First-principles data

formula  space group  system  method  remark  result  observed
Ti2Co3Al3  P-4m2  -  DFT-PBE  -  near-Fermi-level density of states (DOS, window half-width ≈ 0.2 eV) 0.995 states/eV per atom  -
Ba2MnO6V  Pmm2  -  DFT-r2SCAN  -  near-Fermi-level density of states (DOS, window half-width ≈ 0.2 eV) 0.141 states/eV per atom; spin polarization near E_F 88.90 %; maximum site-projected spin moment 3.121 μB  -
C3Ge2Si3Sn2  R3m  -  SevenNet-0 (machine-learned potential)  without LO-TO splitting  highest phonon wavenumber at q = 0 (without LO–TO splitting) 825 cm-1  -
HfTaNb2C4  P-6m2  -2.25% uniaxial strain along [0001]  SevenNet-0 (machine-learned potential)  -  strain-induced change in total energy 12.96 meV per atom; uniaxial stress (tension positive) -13.99 GPa  -
Al2SnZr  Pmm2  -  DFT-PBE  -  atomic volume 20.2 Å³ per atom  -
ReS2Se2Sn  P3m1  -  PBE+D3(BJ)  -  lattice constant a 3.490 Å; unit-cell parameter c 11.90 Å; density 6.974 g/cm3; average nearest-neighbor distance 2.545 Å; minimum distance from Se to its nearest neighbors 2.549 Å; longest center-to-vertex distance in the Se coordination polyhedron 2.703 Å  -
GaIn2P3  Imm2  -  DFT-r2SCAN  without LO-TO splitting  highest phonon wavenumber at q = 0 (without LO–TO splitting) 365 cm-1  -
Ge5Si7  P3m1  -  MACE-MPA-0 (machine-learned potential)  without LO-TO splitting  highest phonon wavenumber at q = 0 (without LO–TO splitting) 411 cm-1  -
CaLa2S4  I-42d  (001) biaxial strain, ε = -1%  SevenNet-0 (machine-learned potential)  -  atomic volume 23.2 Å³ per atom  -
CsCl-type AuTi  -  -  MACE-MPA-0 (machine-learned potential)  -  elastic constant C11 123.0 GPa; elastic constant C12 124.0 GPa; elastic constant C44 70.74 GPa  -
AlMnNi  P63/mmc  +1% [1-100] uniaxial strain  DFT-PBE  -  net magnetization 1.08 μB/atom  -
GaN  P63/mmc  -  PW91  -  theoretical bandgap 1.36 eV  GaN (wurtzite, P63mc): band gap = 3.4 eV (optical)
PbZnS2  R-3m  -  HSEsol  -  theoretical smallest valence-to-conduction band gap at the same k-point 1.464 eV  -
C2CuFeO6  R-3  -  PBE+D2  -  net magnetization 0.50 μB/atom  -
AsBrPbSr  Pmm2  -  PBE+D3(BJ)  -  lowest optical-branch frequency at the BZ center (negative for an imaginary mode) -30.84 cm-1  -
AlSb  Pmmn  -0.8% biaxial strain in the (100) plane  DFT-PBEsol  -  lowest optical-branch frequency at the BZ center (negative for an imaginary mode) -30.38 cm-1  -